DFT results

We ran r2SCAN+U on CsCr(CO3)2 (R-3) and found that its magnetisation is 0.25 T. When Cr1 Mg6 O8 V1 (P4/mmm) is calculated with r2SCAN+U, the magnetisation is 0.076 T and the spin polarisation at Fermi level is 100 %. When Ca1 O8 Pu2 Sc1 (P2) is calculated with r2SCAN+U, the magnetisation is 0.35 T. When Ca5Sn3H (I4/mcm) is calculated with DFT (r2SCAN), the magnetisation is 0.028 T and the spin polarisation at Fermi level is -17 %. We ran DFT (r2SCAN) on Ni1 Pt6 Rh2 (C2/m) and found that its magnetisation is 0.41 T and its spin polarisation at Fermi level is -11 %. We ran r2SCAN+rVV10 on In1 Na3 Se8 U3 (R-3m) and found that its magnetisation is 0.22 T and its spin polarisation at Fermi level is 82 %. When Co3 Rh2 (I4/mmm) is calculated with DFT (r2SCAN), the magnetisation is 1.52 T and the spin polarisation at Fermi level is -56 %. When Rh8 Sc1 (I4/mmm) is calculated with DFT (r2SCAN), the magnetisation is 0.13 T and the spin polarisation at Fermi level is -6 %. We ran r2SCAN+U on Na2CoU2(C2O4)6·4H2O (P-1) and found that its magnetisation is 0.14 T. When Fe1 Pd3 (Pmmn) is calculated with DFT (r2SCAN), the magnetisation is 0.86 T and the spin polarisation at Fermi level is -32 %. Experiment gives Fe1 Pd3 (Cu3Au type (L1_2), Pm-3m) a saturation moment per atom of 0.975 μB. We ran DFT (r2SCAN) on Co5 Sc1 Ti4 (P4/mmm) and found that its magnetisation is 0.32 T and its spin polarisation at Fermi level is 65 %. When Ag1 Pd3 Pt6 (P-3m1) is calculated with DFT (r2SCAN), the magnetisation is 0.15 T and the spin polarisation at Fermi level is -27 %. When Co12 P7 V2 (P-6) is calculated with DFT (r2SCAN), the magnetisation is 0.66 T and the spin polarisation at Fermi level is 64 %. When Co1 Cu3 O6 (Cmmm) is calculated with r2SCAN+U, the magnetisation is 0.14 T and the spin polarisation at Fermi level is 25 %. When Fe2 Ni5 Pt4 (C2/m) is calculated with DFT (r2SCAN), the magnetisation is 0.96 T and the spin polarisation at Fermi level is -58 %. When F6 Pu1 Rb1 Zn1 (Imma) is calculated with DFT (r2SCAN), the magnetisation is 0.40 T. We ran r2SCAN+U on Ce1 Cl6 K1 Pb1 (P-31c) and found that its magnetisation is 0.038 T. When Co2 Ir3 Rh3 (Immm) is calculated with DFT (r2SCAN), the magnetisation is 0.52 T and the spin polarisation at Fermi level is -18 %. When Ba6IrPt2Au (R3) is calculated with DFT (r2SCAN), the magnetisation is 0.012 T and the spin polarisation at Fermi level is -33 %. When Mn3 Ni12 Zn1 (P4/mmm) is calculated with DFT (r2SCAN), the magnetisation is 1.16 T and the spin polarisation at Fermi level is -49 %. We ran DFT (r2SCAN) on Ca2 O6 Ta1 Yb1 (Pc) and found that its magnetisation is 0.090 T. When Fe1 V1 (Pm-3m) is calculated with DFT (r2SCAN), the magnetisation is 0.36 T and the spin polarisation at Fermi level is 28 %. As measured, it has a net moment of 0.41 μB/atom (roughly). We ran r2SCAN+rVV10 on Bi2 La6 Ni1 (P-62m) and found that its magnetisation is 0.046 T and its spin polarisation at Fermi level is -8 %. When La12ZnSn3 (P4/mmm) is calculated with DFT (r2SCAN), the magnetisation is 0.046 T and the spin polarisation at Fermi level is 2 %. When Sr2CuGe (P21/m) is calculated with DFT (r2SCAN), the magnetisation is 0.035 T and the spin polarisation at Fermi level is -4 %. When Fe2 Pt1 Zr6 (Immm) is calculated with DFT (r2SCAN), the magnetisation is 0.017 T and the spin polarisation at Fermi level is -13 %. When Fe2 Mn1 Zn6 (C2/m) is calculated with DFT (r2SCAN), the magnetisation is 0.83 T and the spin polarisation at Fermi level is -14 %. We ran DFT (r2SCAN) on As1 F1 Sr1 Ti1 (P4/nmm) and found that its magnetisation is 0.24 T and its spin polarisation at Fermi level is -45 %. We ran DFT (r2SCAN) on Al1 S5 Sr2 Zr1 (Cmc21) and found that its magnetisation is 0.023 T and its spin polarisation at Fermi level is 63 %. We ran DFT (r2SCAN) on O12 Pa1 S3 (P63/m) and found that its magnetisation is 0.054 T and its spin polarisation at Fermi level is -100 %. We ran r2SCAN+U on RbLiNpBr6 (P-31c) and found that its magnetisation is 0.10 T. We ran DFT (r2SCAN) on Ni4 Ta1 (I4/m) and found that its magnetisation is 0.067 T and its spin polarisation at Fermi level is -23 %.